Computed values

Q: What does r²SCAN give for SrCaZn2As3 (space group C2/m)?
A: The atomic volume is 23 Å³/atom.

Task: estimate the r²SCAN+rVV10 result for C₃H₅N₃O₈ (space group Cmc2₁, orthorhombic).
Answer: atomic volume 10 Å³/atom
When C3H5N3O8 (Cmc21) is measured, the volume is 10.48 Å³/atom (293 K, diffraction).

Task: estimate the r²SCAN+rVV10 result for C₁₂H₁₁Cl₂HgNO₃ (space group P1̄, triclinic).
Answer: atomic volume 11 Å³/atom

Task: estimate the r²SCAN+U result for Na₅LiCo₂(CO₃)₂(PO₄)₂ (space group P1, triclinic).
Answer: atomic volume 11 Å³/atom